Q: What does EAM (force field) give for AgCu5Al2 (space group R-3m) (remark: without LO-TO splitting)?
A: The highest-frequency Γ mode without LO–TO splitting is 261 cm-1.

Q: What does r2SCAN+rVV10 give for ordered In<sub>0.5</sub>Ga<sub>0.5</sub>Se (space group P6<sub>3</sub>mc) (remark: without LO-TO splitting)?
A: The highest-frequency Γ mode without LO–TO splitting is 270 cm-1.

Task: estimate the DFT (LDA) result for ordered Sc<sub>0.5</sub>In<sub>0.5</sub>N (space group R-3m) (biaxially strained by -2.4% in the (0001) plane) (remark: without LO-TO splitting).
Answer: highest-frequency Γ mode without LO–TO splitting 623 cm-1

Q: What does DFT (PBEsol) give for D022 MoAl<sub>3</sub> (remark: without LO-TO splitting)?
A: The highest-frequency Γ mode without LO–TO splitting is 379 cm-1.

Q: What does PET-OMAD-S (machine-learned potential) give for ordered Zr<sub>0.5</sub>Ti<sub>0.5</sub>TaSi<sub>2</sub> (space group Pmm2) (remark: doubtful: it relaxed to a cell whose proportions differ from the given one's by over 8%; without LO-TO splitting)?
A: The highest-frequency Γ mode without LO–TO splitting is 451 cm-1.

Task: estimate the DFT (PBEsol) result for PbGe2SiO8 (space group Cmmm) (remark: without LO-TO splitting).
Answer: highest-frequency Γ mode without LO–TO splitting 804 cm-1

Measurements on InSe (P-6m2) find a highest zone-centre phonon of 226 cm⁻¹ (Raman scattering).
Q: What does r2SCAN+rVV10 give for epsilon-indium monoselenide (remark: without LO-TO splitting)?
A: The highest-frequency Γ mode without LO–TO splitting is 228 cm-1.

Q: What does EAM (force field) give for Ti<sub>2</sub>AgCu (space group P4mm) (remark: doubtful: it relaxed to a cell whose proportions differ from the given one's by over 8%; without LO-TO splitting)?
A: The highest-frequency Γ mode without LO–TO splitting is 264 cm-1.

Task: estimate the DFT (LDA) result for cubic SrHfO3 (space group Pm-3m) (remark: without LO-TO splitting).
Answer: highest-frequency Γ mode without LO–TO splitting 624 cm-1

In the lab, BN (hexagonal, AA' stacking, P63/mmc) shows a highest zone-centre phonon of 1367 cm⁻¹ (infrared spectroscopy).
Q: What does rev-vdW-DF2 give for BN (boron nitride) (space group P-6m2) (remark: without LO-TO splitting)?
A: The highest-frequency Γ mode without LO–TO splitting is 1345 cm-1.

Task: estimate the MACE-MPA-0 (machine-learned potential) result for Bi<sub>2</sub>RuAlO<sub>6</sub> (space group R-3) (remark: without LO-TO splitting).
Answer: highest-frequency Γ mode without LO–TO splitting 578 cm-1

Task: estimate the PET-OMat-S (machine-learned potential) result for RuNi2Pb (space group Fm-3m) (remark: without LO-TO splitting).
Answer: highest-frequency Γ mode without LO–TO splitting 169 cm-1